crystal	space group	system	functional	remark	result	expt.
rhombohedral ordered Cd0.8Zn0.2S0.8Te0.2	#160	-	HISS+SOC	-	calculated direct band gap 0.544 eV	-
WO3	P4/nmm	Si substituting for W, 1 in 8	r2SCAN	-	total magnetic moment per cell 1.99 μ_B; largest atomic spin magnetic moment 1.074 μ_B	-
hexagonal Zr5ZnSn3	#193	aluminum on the zinc site (Al_Zn), 1 out of 4	HSE06	-	substitution energy -0.36 eV	-
tetragonal Ca3Y	#129	-	LDA	-	density of electronic states g(E) within roughly 0.2 eV on either side of the Fermi level 1.429 states/eV per atom	-
tetragonal Co2PdNi2(110)	#139	t_film = 3.6 Å	r2SCAN	-	density of electronic states g(E) within roughly 0.2 eV on either side of the Fermi level 1.191 states/eV per atom; spin polarisation near the Fermi level -67.57 %; largest atomic spin magnetic moment 2.174 μ_B	-
Zr6Ga2Al	-	thin (10-10)-oriented layer, around 13 Å in thickness, indices relative to the ordered structure's axes, outermost Ga exchanged for Zn	WC	-	WF 2.93 eV	-
antiperovskite Ca3GeN	-	silicon on the germanium site (Si_Ge), 1 out of 8	PBEsol	-	density of electronic states g(E) within roughly 0.4 eV on either side of the Fermi level 0.675 states/eV per atom	-
hexagonal lanthanum(III) bromide	-	chlorine on the bromine site (Cl_Br), 1 out of 18	PBEsol	-	substitution energy -0.37 eV	-
FePdSb4	P21/c	(001) surface, 6.4 Å film	optB88-vdW	doubtful: it includes the strain energy of another functional's geometry	surface energy per unit area 0.75 J/m^2	-
orthorhombic Ca2Ga2O5	#46	lutetium on the calcium site (Lu_Ca), x_Lu = 12.5%	HSE06	-	calculated largest eigenvalue gap in the neighborhood of the Fermi level 3.736 eV; calculated energy separation between the highest filled and lowest empty states 0.000 eV	-
ScPdZn4	F-43m	neutral Sc-on-Zn antisite, 24-atom cell	SG4	-	density of electronic states g(E) within roughly 0.4 eV on either side of the Fermi level 0.646 states/eV per atom	-
monoclinic cobalt monosilicide (CoSi)	#14	iridium on the cobalt site (Ir_Co), 1 out of 16	HISS	-	density of electronic states g(E) within roughly 0.4 eV on either side of the Fermi level 0.097 states/eV per atom	-
orthorhombic SbTaO4	#52	nitrogen on the oxygen site (N_O) (2-fold site), x_N = 3.12%	SOGGA	doubtful	calculated largest eigenvalue gap in the neighborhood of the Fermi level 2.087 eV	undoped SbTaO4 (Pna21): band gap 3.7 eV (powder, diffuse reflectance)
Hf2Ge	I4/mcm	Cu substituting for Ge, 1 in 8	HSE06	-	density of electronic states g(E) within roughly 0.4 eV on either side of the Fermi level 0.454 states/eV per atom	-
rhombohedral Y4C2Te(11-20)	#166	t_film = 3.7 Å	PBEsol	-	density of electronic states g(E) within roughly 0.2 eV on either side of the Fermi level 0.543 states/eV per atom	-
Ti6RuFe	-	thin (100)-oriented layer, film thickness ca. 11 Å, Miller indices {110} in the underlying tetragonal lattice, Ni substitution at the outermost Fe positions	r2SCAN	-	density of electronic states g(E) within roughly 0.2 eV on either side of the Fermi level 1.070 states/eV per atom	-
orthorhombic CsKZnSn	#40	-	r2SCAN	-	m_h* (harmonic average over directions) 1.470 m0	-
rhombohedral MgTi4S8	#166	selenium on the sulfur site (Se_S) (4-fold site), x_Se = 3.12%	HSE06	-	density of electronic states g(E) within roughly 0.4 eV on either side of the Fermi level 0.337 states/eV per atom	-
orthorhombic Ga5AlAs2Sb4	#25	neutral gallium on the antimony site (Ga_Sb) (site 4 of 4), 24 atoms per supercell, pure elements as reference	PET-OMat-S (machine-learned potential)	-	formation energy 1.31 eV	-
monoclinic Rb4PtAsP	#12	-	r2SCAN	-	mean atomic volume 39.1 Å^3/atom	-
TiRu2Ge	Fm-3m	(110) surface, 8.5 Å film	r2SCAN	-	average nearest-neighbor distance 2.546 Å; film thickness t from the outermost nuclear positions 6.600 Å; shortest interatomic distance 2.499 Å	-
Cd4SSe2Te	Pma2	-	HSE06	-	calculated largest eigenvalue gap in the neighborhood of the Fermi level 1.267 eV; calculated energy separation between the highest filled and lowest empty states 1.267 eV	-
monoclinic ordered Mg0.4Zn0.6Se0.6Te0.4	#8	neutral zinc-site vacancy (V_Zn) (site 3 of 3), calculated in a cell of 30 atoms	SCAN+rVV10	doubtful: the moment doesn't fit the electron count, so bands are partly filled on this k-mesh	calculated largest eigenvalue gap in the neighborhood of the Fermi level 1.876 eV; calculated energy separation between the highest filled and lowest empty states 0.000 eV	-
tetragonal CeCuOTe	#129	-	SOGGA	-	largest atomic spin magnetic moment 0.890 μ_B	-